DFT results

crystal & space group & lab value & functional & result \\
\hline
sellaite (MgF$_2$) & - & band gap 12.4 eV (reflectance) & r²SCAN0 & calculated band gap 10.96 eV \\
Fe$_7$Nb$_2$Ta$_3$ & P-3m1, no. 164 & - & r²SCAN & density 10.96 g/cm³; energy above competing phases 28 meV/atom; cohesive energy 5.82 eV/atom; states at Fermi level 0.72 per eV per atom \\
Ga$_3$YN$_4$ & P3m1, no. 156 & - & r²SCAN & calculated least direct gap 0.69 eV \\
(100)-oriented Mn$_7$V$_2$Nb$_3$ surface & P4/mmm, no. 123 & - & r²SCAN & surface energy 2.16 J/m² \\
RuMn$_3$TiP$_4$ & C2/m, no. 12 & - & r²SCAN+rVV10 & volume 14.2 Å³ per atom \\
GeSe$_2$S & Cc, no. 9 & - & HSE & calculated band gap 2.31 eV \\
MnTi$_8$B$_{18}$ & R-3m, no. 166 & - & r²SCAN & largest atomic moment 3.14 μB; magnetisation 0.17 T; size of the spin polarisation at Fermi level 38 %; lead of parallel spins over the best other order 16 meV per magnetic atom \\
ZnTe & P4$_2$/mnm, no. 136 & ZnTe (F-43m): formation enthalpy -28.1 kcal/mol (298 K) & r²SCAN+rVV10 & formation energy -0.47 eV per atom \\